Formula, Space group, lab value, Theory, Average volume per atom [Å³/atom]
Ag3NbS4, "P-43m, #215", -, r²SCAN, 28
BiRuO3, "R3c, #161", -, r²SCAN, 12
SnSi5, Imm2, -, GGA-PBEsol, 22
CoWP, "Pnma, #62", -, GGA-PBE, 12
CaMg2, P63/mmc, volume = 28.62 Å³/atom (diffraction), SevenNet-0 (machine-learned potential), 28
NaLi7HfO6, P1, -, GGA-PBE, 10
LaY2ScO6, "R3, #146", -, AM05, 14
GaIn4Sb5, Imm2, -, GGA-PBEsol, 33